Computed values

r2SCAN meta-GGA run on Ga2 Hf3 (P4/mbm), +1% biaxial strain in the (001) plane finished: DOS near EF (about ±0.2 eV) = 0.993 states/eV per atom, strain energy Es = 1.625 meV per atom, average in-plane normal stress (+ tensile, − compressive) = 0.896 GPa
SCAN run on L12 AlCo₃, +1.5% biaxial strain in the (001) plane finished: magnetic moment = 1.13 Bohr magnetons per atom
DFT-LDA run on Br2 Hf1 I2 (Cmmm), on the lattice of PtBr2I2 finished: theoretical band-gap energy = 0.59 eV
PBEsol+SOC run on rutile NiF₂ (P4₂/mnm) finished: maximum local spin moment = 1.586 μB, maximum absolute site-resolved orbital moment m_orb = 0.158 μB; vs experimental value: ordered moment 1.96 μB (rutile with small orthorhombic distortion below TN, single crystal, for Ni, 10 K, high-energy nonresonant magnetic x-ray diffraction)
r2SCAN meta-GGA run on Ba1 Cu1 Lu1 Ni1 O5 (P4mm) finished: theoretical density = 7.928 g/cm3, average distance from each atom to its closest neighbor = 2.057 Å, unit cell dimension a = 3.822 Å, cell length c = 7.376 Å, mean distance between the nickel site and the 5 closest atoms = 1.930 Å
GGA-PBEsol run on C2 Hf1 V2 (R3̄m), -1.5% uniaxial strain along [11-20] finished: atomic volume = 11.3 Å³/atom
GGA-PBEsol run on rock-salt VN, at 8 GPa finished: atomic volume = 8.3 Å³/atom; vs experimental value: VN (Fm-3m) at ambient pressure: volume 8.79 Å³/atom (diffraction)
DFT-LDA run on C1 O2 (R3̄c) finished: atomic volume = 12.4 Å³/atom; vs experimental value: C1 O2 (Pa-3): volume 14.82 Å³/atom (150 K, diffraction)
r2SCAN+D3(BJ) run on C₆H₆BIO₂ (P1̄) finished: harmonic mean of the directional hole effective masses = 3.637 m_e
GGA-PBEsol run on NiFe2Se4 (C2/m), -2.25% biaxial strain in the (001) plane, other dimensions held finished: magnetic moment = 0.16 Bohr magnetons per atom
SevenNet-l3i5 (machine-learned potential) run on Cr1 Mo1 N4 Ru2 (P6̄m2) finished: lowest zone-center optical phonon frequency (negative if imaginary) = -67.23 cm-1
HSE06+D3(BJ) run on TiZrPtS6 (P3m1), at 2 GPa finished: theoretical band-gap energy = 0.61 eV
revTPSS run on In2GaAlN4 (Amm2), -0.5% uniaxial strain along [100] finished: atomic volume = 13.2 Å³/atom
rVV10 run on Hf1 Mo1 S6 Sn1 (P3m1), at 4 GPa finished: DOS near EF (about ±0.2 eV) = 0.224 states/eV per atom
r2SCAN meta-GGA run on RbPtO6I (P-31c) finished: theoretical density = 5.599 g/cm3, average distance from each atom to its closest neighbor = 2.026 Å, unit cell dimension a = 5.193 Å, cell length c = 12.79 Å
r2SCAN meta-GGA run on Ge1 Hf1 Ru1 (Pnma), +1% biaxial strain in the (100) plane finished: longest Ru–X distance (X = first-shell neighbor) = 2.549 Å, strain perpendicular to the (100) plane = -0.843 %